First-principles data

When Cu replacing Ni in MgNiSi (magnesium nickel silicide) (space group #129) (1 in 8) is calculated with DFT-HSE06, the mean density of states in a window of roughly ±0.4 eV centred on EF is 0.366 states/eV per atom.
When a neutral Rh-on-Zn antisite defect in intermetallic LaRh2Zn3 (space group #191) (36-atom cell) is calculated with DFT-r2SCAN, the average displacement of first-nearest-neighbor atoms away from the defect site is 0.028 angstrom and the largest displacement of a host atom is 0.116 angstrom.
When a neutral vacancy on the Mo sublattice (site 1 of 2) in NbMo3Se8 (niobium molybdenum selenide) (space group #187) (36-atom cell) is calculated with r²SCAN+D3(BJ), the average displacement of first-nearest-neighbor atoms away from the defect site is 0.044 angstrom and the largest displacement of a host atom is 0.083 angstrom.
We ran DFT-PBEsol on neutral C at an interstitial site in intermetallic Nb8Rh (space group #139) (27-atom cell, Rh-rich) and found that its defect formation enthalpy ΔHf is -0.24 eV.
We ran SevenNet-0 (machine-learned potential) on Fe12SiGe3 (space group #221) and found that its compression modulus is 159 GPa.
When W replacing Ti in D019 Ti3In (1 in 18) is calculated with DFT-PBEsol, the substitution energy E_sub is 0.56 eV.
We ran HISS on S replacing Se in Pd5ZnSe (palladium zinc selenide) (space group #123) (1 in 4) and found that its mean density of states in a window of roughly ±0.4 eV centred on EF is 0.206 states/eV per atom.
We ran r²SCAN+rVV10 on S replacing Se (3-fold site) in Sb8Se3 (space group #12) (1 in 9) (remark: doubtful: it includes the strain energy of another functional's geometry) and found that its substitution energy E_sub is 0.02 eV.
When Ni replacing Pd in PtPdSi (platinum palladium silicide) (space group #62) (1 in 8) is calculated with PET-OMat-S (machine-learned potential), the substitution energy E_sub is 0.69 eV.
We ran DFT-r2SCAN on Ga substituting for Ge (next to 3 In) in Ba3In2Ge4 (space group C2/m) (1 in 12) and found that its substitution energy E_sub is 0.38 eV.
We ran DFT-HSE06 on the (100) surface of In2GaAs3 (space group Cmc21) (8.2 Å film) and found that its theoretical electronic band gap is 1.78 eV.
When the (110) face of Mg2SeTe (space group #122) (4.4 Å film) is calculated with DFT-HSE06, the theoretical electronic band gap is 3.80 eV.
When Al replacing Ga in BiGaTeO6 (space group #149) (1 in 6) is calculated with DFT-PBEsol, the theoretical widest band gap in the vicinity of the Fermi level is 2.256 eV and the theoretical energy gap between occupied and unoccupied states is 2.256 eV. Experimentally, undoped BiGaTeO6 (P312) has a band gap of 3.49 eV (298 K, UV-vis diffuse reflectance).
We ran DFT-PBEsol on Al substituting for Ge in LaPd4Ge2 (space group P42/mnm) (1 in 8) and found that its mean density of states in a window of roughly ±0.4 eV centred on EF is 0.534 states/eV per atom.
When the (010) face of AgZnGaSe3 (silver zinc gallium selenide) (space group #8) (4.0 Å film) is calculated with DFT-PBEsol, the ionisation energy is 5.50 eV.
When Na2CoSnO4 (sodium cobalt tin oxide) (space group #10) is calculated with DFT-PBEsol, the largest local magnetic moment (spin contribution) is 2.536 μB.
We ran DFT-HSE06 on a neutral vacancy on the Al sublattice in intermetallic TiCoAl2 (space group #123) (32-atom cell, from the pure elements) (remark: doubtful: it includes the strain energy of another functional's geometry) and found that its defect formation enthalpy ΔHf is 3.48 eV.
We ran DFT-r2SCAN on the neutral vanadium self-interstitial in Mo2VSe6 (molybdenum vanadium selenide) (space group #8) (27-atom cell, from the pure elements) (remark: doubtful: it includes the strain energy of another functional's geometry) and found that its defect formation enthalpy ΔHf is -0.87 eV.
When cadmium tin diphosphide chalcopyrite is calculated with DFT (LDA), the theoretical widest band gap in the vicinity of the Fermi level is 0.445 eV and the theoretical energy gap between occupied and unoccupied states is 0.445 eV. In the lab, it shows a band gap of 1.2 eV.
When HfTi3N4 (hafnium titanium nitride) (space group #47) is calculated with DFT-r2SCAN, the mean density of states in a window of roughly ±0.4 eV centred on EF is 0.386 states/eV per atom.
When NbPd9Ag2 (space group P4/mmm) is calculated with HSE03, the mean density of states in a window of roughly ±0.4 eV centred on EF is 0.577 states/eV per atom.
When Au replacing Ge in ilmenite-type zinc metagermanate (1 in 8) is calculated with DFT-HSE06, the cell parameter a is 5.010 angstrom, the cell parameter along the c axis is 13.94 angstrom, the ⟨d⟩ from the doped site to its 6 NNs is 2.061 angstrom and the relative change in mean atomic volume is 2.155 %.
We ran DFT-PBEsol on the (11-20) face of intermetallic BaRh2In (space group #166) (11.5 Å film) and found that its E_surf is 1.04 J m⁻².
We ran rev-vdW-DF2 on the (100) surface of MoPd3 (space group I4/mmm) (5.7 Å film) and found that its theoretical electronic band gap is 0.00 eV.
When LiCu3ZrTe4 (lithium copper zirconium telluride) (space group #215) is calculated with DFT-HSE06, the theoretical electronic band gap is 2.14 eV.
When the (001) face of CrSbSe (space group #198) (6.3 Å film) is calculated with DFT-r2SCAN, the E_vac − E_CBM is 4.87 eV.
We ran DFT (LDA) on neutral H at an interstitial site in Al3As2Sb (space group #6) (48-atom cell, from the pure elements) (remark: doubtful: it includes the strain energy of another functional's geometry) and found that its defect formation enthalpy ΔHf is 1.24 eV.
We ran DFT-PBEsol on intermetallic Sr2MgIn2 (space group #127) and found that its frequency of the lowest Γ-point optical mode (negative values denote imaginary frequencies) is 41.35 1/cm.
When LiFe3C (lithium iron carbide) (space group #221) is calculated with DFT-PBEsol, the compression modulus is 196 GPa.
We ran DFT (LDA) on a neutral Na-on-Tl antisite defect in NaTlS3 (sodium thallium sulfide) (space group #8) (30-atom cell, from the pure elements) (remark: doubtful: it includes the strain energy of another functional's geometry) and found that its defect formation enthalpy ΔHf is -1.15 eV.
When intermetallic HfZr3InBi (space group #38) is calculated with DFT-r2SCAN, the mean density of states in a window of roughly ±0.4 eV centred on EF is 0.720 states/eV per atom and the E_mix (ref. Hf4InBi and Zr4InBi, both Cmmm) is 2.472 meV/atom.
When Si replacing N (next to 3 Mg and 2 Ta) in Mg2TaN3 (magnesium tantalum nitride) (space group #15) (1 in 24) is calculated with DD-PBE0 (remark: doubtful), the theoretical widest band gap in the vicinity of the Fermi level is 1.112 eV.